DFT results

SevenNet-l3i5 (machine-learned potential) gives intermetallic Y₂Pt₂In (P4/mbm) a volume of 22.5 Å³ per atom. PET-OMat-S (machine-learned potential) gives intermetallic Al₅MoRh₄ (P4/mmm) a volume of 13.9 Å³ per atom. DFT-PBEsol predicts that lead metatantalate (PbTa₂O₆) (P3̄1m) has a volume of 14.4 Å³ per atom. PBE0-1/3 gives BInPSb (P3m1) a volume of 21.4 Å³ per atom. DFT-r2SCAN gives strontium copper tungstate (Sr₂CuWO₆) (C2/m) a volume of 12.6 Å³ per atom. Experiment gives Sr2CuWO6 (I4/m) a volume of 12.32 Å³/atom (diffraction). AM05 predicts that A15 triniobium aluminide (Pm3̄n) (at 3 GPa) has a volume of 16.7 Å³ per atom. DFT-PBEsol predicts that intermetallic WRh₃ (I4/mmm) has a volume of 13.9 Å³ per atom. Experimentally, WRh3 (P63/mmc) has a volume of 14.00 Å³/atom (diffraction). PET-OMat-S (machine-learned potential) gives intermetallic HfRuNi₄ (F4̄3m) a volume of 12.7 Å³ per atom. DFT-r2SCAN predicts that TiRuAl (Amm2) (+1.5% uniaxial strain along [001]) has a volume of 15.4 Å³ per atom. AM05 gives La6FeBi2 (P-62m) a volume of 30.3 Å³ per atom. DFT-PBEsol predicts that Al₃AsInP₂Sb (Cm) (+2% biaxial strain in the (100) plane) has a volume of 24.9 Å³ per atom. SevenNet-l3i5 (machine-learned potential) predicts that calcium silver zinc silicide (CaAgZnSi₂) (C2) has a volume of 18.7 Å³ per atom. r2SCAN+D3(BJ) gives orthorhombic mercuric oxide (-0.75% uniaxial strain along [100]) a volume of 16.2 Å³ per atom. As measured, unstrained HgO (Pnma) has a volume of 16.07 Å³/atom (diffraction). DFT-HSE06 gives CdSe₄Te₂Zn₅ (P31m) a volume of 25.9 Å³ per atom. DFT (LDA) gives cesium rubidium palladium hydride (CsRb₃Pd₂H₈) (P4̄) a volume of 19.7 Å³ per atom. PET-OMat-S (machine-learned potential) predicts that intermetallic Zr₄Cu₃Ni₅Sn₄ (P4̄3m) has a volume of 16.0 Å³ per atom. r2SCAN+D3(BJ) gives Nb₃Se₅Te (Cm) a volume of 22.7 Å³ per atom. DFT-PBEsol gives Fr₈P₃Pd₄Sb (Imm2) a volume of 36.3 Å³ per atom. PET-OMat-S (machine-learned potential) gives lanthanum bismuth sulfide (LaBiS) (P4/nmm) a volume of 28.2 Å³ per atom. DFT-PBEsol gives zirconium indium bismuth arsenide (Zr₁₂In₂BiAs) (Fm3̄) a volume of 21.4 Å³ per atom. PET-OMat-S (machine-learned potential) gives strontium copper oxychloride (Sr₂CuO₂Cl₂) (I4/mmm) (+2% uniaxial strain along [110]) a volume of 18.4 Å³ per atom. Experimentally, unstrained Sr2CuO2Cl2 (I4/mmm) has a volume of 17.63 Å³/atom (diffraction). WC predicts that magnesium tin selenide (MgSnSe₂) (P4/mmm) has a volume of 24.4 Å³ per atom. MACE-MPA-0 (machine-learned potential) predicts that strontium zirconium antimonide (SrZrSb) (I4/mmm) (+1.2% biaxial strain in the (001) plane) has a volume of 29.8 Å³ per atom. DFT-r2SCAN gives molybdenum silver chloride (MoAgCl₆) (R3̄) (+1% uniaxial strain along [1-100]) a volume of 23.9 Å³ per atom. DFT-HSE06 predicts that Ba₂GeO₆Sn (P4/mmm) has a volume of 13.0 Å³ per atom. DFT-r2SCAN gives γ-iron disilicide a volume of 12.7 Å³ per atom. As measured, FeSi2 (P4/mmm) has a volume of 12.47 Å³/atom (diffraction). mBEEF predicts that tin monosulfide (SnS) (Pm3̄m) has a volume of 21.9 Å³ per atom. Measurements on SnS (Pnma) find a volume of 24.54 Å³/atom (diffraction). DFT-PBEsol gives strontium lead telluride (Sr₅PbTe₆) (P3̄1m) a volume of 36.3 Å³ per atom. DFT-PBEsol gives SrTiB4 (P6/mmm) a volume of 10.7 Å³ per atom. DFT-r2SCAN gives Cu₂S₄SiSr (P4̄2₁m) a volume of 20.9 Å³ per atom. HSE06+D3(BJ) predicts that fluorine (F) (C2/m) has a volume of 18.5 Å³ per atom. MS0 gives Ag2HgPbS2Te2 (Aem2) a volume of 29.4 Å³ per atom.